r2SCAN+U run on triclinic Cr5V3O16 (P1) finished: computed energy band gap = 0.00 eV
r2SCAN+rVV10 run on tetragonal AgBiOSe (P4/nmm) finished: computed energy band gap = 0.74 eV; vs observed: band gap = 0.95 eV (powder, diffuse reflectance)
HSE06 run on orthorhombic Cu3BS3 (C222_1) finished: computed energy band gap = 2.10 eV
HSEsol run on rocksalt BaO finished: computed energy band gap = 3.08 eV; vs observed: band gap = 4.0 eV (rocksalt)
PBE run on triclinic Hf2SiO6 (P-1), spin-paired calculation finished: computed energy band gap = 4.93 eV
HSEsol run on monoclinic CsCdIn3P4 (Cm) finished: computed energy band gap = 1.13 eV
r2SCAN run on triclinic Hf3Ta2O11 (P-1) finished: computed energy band gap = 3.52 eV
r2SCAN0 run on cubic ordered Cs0.5Rb0.5MgF3 (Fm-3m) finished: computed energy band gap = 10.44 eV
HSE06 run on ZnIn2I4 (P21) finished: computed energy band gap = 2.79 eV
HSE06 run on tetragonal CuBr (I4/m) finished: computed energy band gap = 1.68 eV; vs observed: CuBr (zincblende, F-43m): band gap = 3.0 eV (direct, approximate)
HSE06 run on triclinic K35F37 (P-1) finished: computed energy band gap = 2.80 eV
HSE06 run on trigonal ZrTeSe (P3m1) finished: computed energy band gap = 0.23 eV
r2SCAN run on orthorhombic ZnSiAs2 (Pna2_1) finished: computed energy band gap = 1.33 eV; vs observed: ZnSiAs2 (chalcopyrite, I-42d): band gap = 1.7 eV (300 K, direct)
HSE06 run on tetragonal NaTl2VSe4 (I-4) finished: computed energy band gap = 1.99 eV
HSE06 run on cubic CsAgCl2 (Pa-3) finished: computed energy band gap = 4.86 eV; vs observed: CsAgCl2 (Cmcm): optical gap = 4.38 eV (powder, indirect, microcrystals grown with NaCl additive (Na/Ag = 0.5), Tauc plot)
PBE run on Dy3Cu3Sb4 (I-43d) (remark: 4f levels left out) finished: computed energy band gap = 0.32 eV